formula & space group & system & theory & remark & result & experimental value \\
\hline
Ag$_{2}$SiSeTe$_{2}$ & Cmc2$_{1}$, #36 & - & optB88-vdW & doubtful: the gap is so narrow that the bands may be inverted & hole mass (harmonic mean over directions) 0.577 m_e & - \\
HfZrNi$_{2}$Au & Cmmm, #65 & (001) biaxial strain, ε$_{∥}$ = +2%, ε$_{⊥}$ = 0 & DFT (r2SCAN) & - & mean in-plane stress, positive in tension 6.844 GPa & - \\
BiNbO$_{4}$ & I4$_{1}$/amd, #141 & - & LAK & - & hole mass (harmonic mean over directions) 0.705 m_e & - \\
WMo$_{2}$Se$_{6}$ & P$\bar{6}$m2, #187 & ε$_{biax}$ = +3% in the (0001) plane & GFN1-xTB (tight binding) & doubtful: it relaxed to a cell whose proportions differ from the given one's by over 8% & mean electron mass 0.98 electron masses & - \\
Ag2MgSiO4 & I-4 & - & DFT (r2SCAN) & - & volume 12.9 Å³ per atom & - \\
C$_{3}$HClTe$_{3}$ & P2$_{1}$/c, #14 & at p = 4 GPa & HSEsol+SOC & - & computed smallest direct gap 1.337 eV & - \\
CO$_{2}$ & R$\bar{3}$c, #167 & at p = 2 GPa & RS-DDH & - & computed smallest direct gap 11.60 eV & - \\
YPtSiGe & Cmcm, #63 & - & AM05 & - & computed band gap 0.00 eV & - \\
VWMoMn & P$\bar{4}$3m, #215 & - & DFT (r2SCAN) & - & density of states within about 0.4 eV of the Fermi level 0.495 states/eV per atom; energy relative to the F-43m order 3.249 meV/atom & - \\
VCrMnGe & F$\bar{4}$3m, #216 & - & r²SCAN-L & doubtful & density of states within about 0.2 eV of the Fermi level 0.646 states/eV per atom; mean Fermi velocity 2.178 10⁵ m/s; spin polarisation near the Fermi level -94.80 %; largest spin moment on one atom 1.572 μB & - \\
ScZnAlSn & Pmmm, #47 & - & DFT (PBEsol) & - & bulk modulus 80 GPa & - \\
Fe$_{7}$Al & I4/mmm, #139 & - & hybrid DFT (HSE06) & - & net moment 2.33 μB per atom & - \\
Cd$_{4}$HgS$_{4}$Te & Cm, #8 & ε$_{biax}$ = +0.8% in the (001) plane & DFT (LDA) & - & computed band gap 0.00 eV & - \\
A15 V$_{3}$Au & - & ε_[110] = -2%, uniaxial & CHGNet 0.3.0 (machine-learned potential) & - & volume 14.5 Å³ per atom & unstrained V3Au (Pm-3m): volume 15.57 Å³/atom (diffraction) \\
Li$_{6}$Sr$_{4}$TaNbN$_{8}$ & C2, #5 & - & hybrid DFT (HSE06) & - & computed smallest direct gap 3.906 eV; median energy of the optical transitions 7.049 eV & - \\
Na$_{2}$GeN$_{2}$ & C2/m, #12 & - & DFT (PBEsol) & - & density 3.009 g/cm³; mean distance to the nearest neighbour 1.982 Å; lattice constant a 5.094 Å; lattice constant b 5.097 Å; lattice constant c 6.724 Å; β of the conventional cell 112.0 ° & - \\
CuAgCdSiSe2Te2 & C2 & - & hybrid DFT (HSE06) & - & density 5.578 g/cm³; mean distance to the nearest neighbour 2.478 Å; lattice constant a 8.478 Å; lattice constant b 11.76 Å; lattice constant c 6.018 Å; β of the conventional cell 134.0 ° & - \\
C$_{13}$H$_{11}$Br$_{2}$N$_{2}$Sb & Cm, #8 & at p = 8 GPa & DD-RSH-CAM & - & computed smallest direct gap 3.616 eV & - \\
Ta$_{2}$GaC MAX phase & - & at p = 4 GPa & PET-OMat-S (machine-learned potential) & - & volume 14.2 Å³ per atom & - \\
In2GaAlO6 & Cm & - & GW (G0W0@PBE) & - & computed smallest direct gap 3.426 eV & - \\
NiZn2O4 & Imma & -2.25% biaxial strain in the (010) plane & DFT (r2SCAN) & - & longest distance from Ni to its first shell of neighbours 1.924 Å; strain normal to the (010) plane 1.948 % & - \\
Pt$_{5}$CdSi & P4/mmm, #123 & - & optB88-vdW & - & volume 16.4 Å³ per atom & - \\
Ti$_{2}$Au$_{2}$AlIn & P$\bar{4}$m2, #115 & - & MS1 & - & volume 19.5 Å³ per atom & - \\
cubic LaAlO$_{3}$ & Pm$\bar{3}$m, #221 & ε$_{biax}$ = -1% in the (001) plane & PBEsol+D3(BJ) & - & computed smallest direct gap 3.409 eV & unstrained LaAlO3 (R-3c): band gap 5.6 eV (single crystal, optical measurement) \\